First-principles data

According to PBE+U, Ni9 O10 in C2/m, no. 12 has an E_form of -1.07 eV atom⁻¹.
According to PBE, Ag1 Bi1 Ca1 in P63mc, no. 186 has an E_form of -0.57 eV atom⁻¹.
At the r2SCAN0 level, Li2GeO3 (lithium metagermanate) in C2/m, no. 12 shows an E_form of -2.16 eV atom⁻¹.
At the r2SCAN+rVV10 level, NaTi2VSe4 in P-3m1 shows an E_form of -1.25 eV atom⁻¹.
According to r2SCAN+U+rVV10, F5 Mn1 Rb2 in P4/mmm, no. 123 has an E_form of -3.00 eV atom⁻¹.
According to r²SCAN, Co1 Lu1 Mn1 in Imma, no. 74 has an E_form of -0.16 eV atom⁻¹.
At the r²SCAN level, cubic sodium antimonide shows an E_form of -0.55 eV atom⁻¹. In experiments on Na3Sb (P63/mmc), the formation enthalpy is -197.5 kJ/mol (298 K).
According to r2SCAN+U, NiFe2TcO6 in R3 has an E_form of -1.62 eV atom⁻¹.
According to PBE, LiReO4 (lithium perrhenate) in R-3m, no. 166 has an E_form of -1.92 eV atom⁻¹. As measured, LiReO4 (phase not stated) has a formation enthalpy of -253.4 kcal/mol (298 K).
According to r²SCAN, CoAlCrS4 in Imma has an E_form of -0.99 eV atom⁻¹.
At the r²SCAN level, ordered Ba0.5Sr0.5MoO3 in P4/mmm, no. 123 shows an E_form of -2.64 eV atom⁻¹.
At the r²SCAN level, Cs1 Eu1 F3 in Pnma, no. 62 shows an E_form of -3.58 eV atom⁻¹.
According to r2SCAN+D4, Cl1 H6 Si2 in P1, no. 1 has an E_form of -0.11 eV atom⁻¹.
At the PBE level, La2 Ni1 Zn3 in Cm, no. 8 shows an E_form of -0.35 eV atom⁻¹.
At the r²SCAN level, As1 Mn1 Y1 in P4/nmm, no. 129 shows an E_form of -0.95 eV atom⁻¹.
According to r2SCAN+rVV10, Bi1 Cl1 O2 Pb1 in I4mm, no. 107 has an E_form of -1.48 eV atom⁻¹.